First-principles data

monoclinic Mg<sub>3</sub>Sn<sub>3</sub>Se<sub>4</sub>Te<sub>2</sub> in C2/m by rMS-RPBEl -> N(E) within ~0.4 eV of E<sub>F</sub> 0.069 states/eV per atom
triclinic C<sub>20</sub>H<sub>10</sub>N<sub>2</sub> in P-1 by r2SCAN+rVV10 -> calculated E<sub>g</sub> (direct) 0.999 eV
orthorhombic CuCoSnS<sub>4</sub> in Imma by PET-OMat-S (machine-learned potential) -> G<sub>VRH</sub> 42.83 GPa, Hill-averaged Young's modulus 110.1 GPa, polycrystalline Poisson's ratio ν (Hill average) 0.285, isotropic aggregate V<sub>P</sub> 5.433 km s⁻¹, polycrystalline shear wave velocity 2.977 km s⁻¹, θ<sub>D</sub> from the mean sound velocity 376.1 K
rhombohedral Mg<sub>4</sub>Pd<sub>3</sub>Cd in R-3m, on the lattice of Mg4Pd3Zn by PET-OMat-S (machine-learned potential) -> G<sub>VRH</sub> 28.74 GPa, Hill-averaged Young's modulus 78.46 GPa, c<sub>11</sub> 157.5 GPa, c<sub>12</sub> 76.43 GPa, c<sub>13</sub> 58.21 GPa, c<sub>33</sub> 169.6 GPa
monoclinic CdHg<sub>4</sub>Se<sub>2</sub>Te<sub>3</sub> in C2/m, at 6 GPa by r²SCAN -> largest Cd–ligand distance in the first coordination shell 2.856 angstrom, volumetric change -8.926 %
rhombohedral BaCa<sub>2</sub>Zn<sub>2</sub>CdIn in R3m by PET-OMAD-S (machine-learned potential) -> cell volume per atom 28.6 A^3/atom
monoclinic Cd<sub>4</sub>S<sub>3</sub>Se in Pm by GGA-PBEsol -> cell volume per atom 25.6 A^3/atom
tetragonal Al<sub>2</sub>SSe<sub>2</sub> in I4<sub>1</sub>md by PBE0 -> calculated E<sub>g</sub> (direct) 4.286 eV
tetragonal LiGa<sub>2</sub>PSe<sub>2</sub> in I-4m2 by PET-OMAD-S (machine-learned potential) -> cell volume per atom 21.9 A^3/atom
CH3Cl3Sn in Pnma, at 1 GPa by rVV10 -> cell volume per atom 17.7 A^3/atom [experiment: CH3Cl3Sn (Pnma) at ambient pressure: volume 20.38 Å³/atom (293 K, diffraction)]
hexagonal TiPdGe in P-6m2 by LDA -> formation energy per atom -0.72 eV per atom
monoclinic Cu<sub>2</sub>SiS<sub>3</sub> in Cc by HSE -> cell volume per atom 17.8 A^3/atom